DFT results

Task: estimate the r²SCAN+D3(BJ) result for wurtzite InN in P63mc.
Answer: volume 15 Å3/atom
As measured, it has a volume of 15.39 Å³/atom (diffraction).

Task: estimate the rev-vdW-DF2 result for MoN2W in #156 (P3m1 order with 6% unlike pairs).
Answer: density of states within about 0.4 eV of the Fermi energy 0.382 states/eV per atom and relative energy taking the P3m1 atomic ordering with 12% unlike-species pairs as zero 2.781 meV per atom

Task: estimate the PBE+D3(BJ) result for S2Se2TiW in #156.
Answer: ρ 6.579 g/cm³, mean NN distance 2.453 Å, a 3.285 Å, c-axis lattice parameter 12.26 Å and Ti-site bond length averaged over the 6 nearest neighbours 2.471 Å

Task: estimate the PBEsol result for a sheet of CdH4MgO4 (+2% biaxial strain in its plane) (remark: doubtful).
Answer: directionally averaged hole effective mass (harmonic mean) 1.145 m0

Q: What does PET-OMat-S (machine-learned potential) give for CrLa2O6 in #121 (-0.5% biaxial strain in the (001) plane)?
A: The volume is 16 Å3/atom.
When unstrained CrLa2O6 (C2/c) is measured, the volume is 14.26 Å³/atom (diffraction).

Task: estimate the PBE result for I2K5N in #123.
Answer: a 4.922 Å, c-axis lattice parameter 12.64 Å, ρ 2.512 g/cm³ and mean NN distance 3.250 Å

Q: What does PET-OMAD-S (machine-learned potential) give for W2Si3C5 in I-4m2 (-3% biaxial strain in the (001) plane, other dimensions held)?
A: The E(ε) − E(0) is 32.41 meV per atom and the average in-plane stress (tensile positive) is -16.34 GPa.

Q: What does PBEsol give for BST50 in #99 (+1% biaxial strain in the (110) plane)?
A: The E(ε) − E(0) is 2.046 meV per atom and the average in-plane stress (tensile positive) is 2.776 GPa.

Q: What does PBEsol give for a sheet of Mo3Se12W?
A: The work function Φ is 5.0 eV.

Task: estimate the LDA result for indium bismuthide in #129 (remark: doubtful).
Answer: mean Fermi velocity ⟨vF⟩ 6.422 10⁵ m/s

Task: estimate the r²SCAN result for Pb3S2Se in I4/mmm (+1% uniaxial strain along [001]).
Answer: E(ε) − E(0) 1.065 meV per atom and stress along the uniaxial loading direction (positive for tension) 1.211 GPa

Q: What does revPBE give for gamma′-Fe4C in Pm-3m (no spin) (remark: doubtful: it includes the strain energy of another functional's geometry)?
A: The energy relative to the ferromagnetically initialized state is 337.6 meV per Fe atom.

Task: estimate the r²SCAN result for a sheet of chromium oxybromide (on the lattice of CrOCl).
Answer: lowest optical-branch frequency at the BZ center (negative for an imaginary mode) 57.29 cm-1

Task: estimate the PET-OMat-S (machine-learned potential) result for WSiC2 in P3m1.
Answer: elastic constant C44 37.01 GPa, isotropic Poisson ratio (VRH) 0.353, vL (polycrystal) 6.147 km s⁻¹, polycrystalline transverse sound velocity 2.929 km s⁻¹ and elastic Debye temperature θD 432.4 K

Q: What does PBEsol give for molybdenum phosphide in #194?
A: The density of states within about 0.4 eV of the Fermi energy is 0.442 states/eV per atom.

Task: estimate the PBE0@PBE result for InS in P-6m2 (on the lattice of InSe).
Answer: theoretical minimum vertical band gap 1.705 eV
As measured, unstrained InS (orthorhombic, Pnnm) has a smallest direct gap of 2.58 eV (single crystal, 10 K, optical absorption).

Q: What does GFN1-xTB (tight binding) give for 2H-SSeW (-2% biaxial strain in the (0001) plane)?
A: The theoretical minimum vertical band gap is 2.208 eV.
Experimentally, SSeW (alloy, P63/mmc) has an optical gap of 1.77 eV (1 layer, micro-photoluminescence peak).

Task: estimate the PBEsol result for HfO6Sn2Ti in #107 (at 4 GPa).
Answer: a 5.567 Å, c-axis lattice parameter 8.249 Å, ρ 7.273 g/cm³, mean NN distance 2.007 Å, shortest O–X distance (X in the first shell) 1.798 Å and longest center-to-vertex distance in the O coordination polyhedron 2.058 Å

Task: estimate the PBE result for As2Ga3In2P3 in #8 (-0.75% biaxial strain in the (100) plane).
Answer: longest center-to-vertex distance in the As coordination polyhedron 2.663 Å and strain along the (100) plane normal 0.459 %

Q: What does rVV10 give for SnGeSSe in Pm (-1.5% biaxial strain in the (001) plane)?
A: The volume is 25 Å3/atom.

Q: What does PBEsol give for W3Ni2Al4 in C222 (at 7.5 GPa)?
A: The a is 4.650 Å, the cell length b is 7.961 Å, the c-axis lattice parameter is 6.599 Å, the ρ is 10.56 g/cm³, the mean NN distance is 2.506 Å and the shortest W–X distance (X in the first shell) is 2.478 Å.

Q: What does PBE give for GeO8Pb2Si in #6?
A: The Pb-site bond length averaged over the 6 nearest neighbours is 2.171 Å.

Task: estimate the SCAN result for Al3In2N8Sc3 in #8.
Answer: directionally averaged hole effective mass (harmonic mean) 0.522 m0

Task: estimate the PBEsol result for Ti2CoCu in Pm (on the lattice of Zr2CoCu).
Answer: mean NN distance 2.547 Å and Ti-site bond length averaged over the 7 nearest neighbours 2.721 Å